Simulation summary

compound; symmetry; case; experiment; functional; atomic volume [Å³ per atom]
Hg₂Pb₅S₄Se₃; R3m; -; -; PET-OMat-S (machine-learned potential); 26.9
RhCuTe₄; P2/m; uniaxial [100] strain of -1.6%; -; r2SCAN+D3(BJ); 24.4
Ga₄TeS₃; P3m1; (0001) plane strained biaxially by -0.75%; -; PET-MAD-S 1.6+D3(BJ) (machine-learned potential); 23.2
TiMnRhGe; F4̄3m; (001) plane strained biaxially by -1.6%; -; MACE-MPA-0 (machine-learned potential); 13.5
hcp Ba; -; starting from the Cmcm structure; Ba (Im-3m): volume = 63.44 Å³/atom (300 K, diffraction); OFR2; 62.0
TiAg₂; P6/mmm; -; -; rMS-RPBEl; 17.0
zinc-blende BeS; F4̄3m; (110) plane strained biaxially by +1%; -; DFT (PBEsol); 14.4
LT-TiPtGe; -; uniaxial [001] strain of +1%; -; DFT (PBEsol); 17.3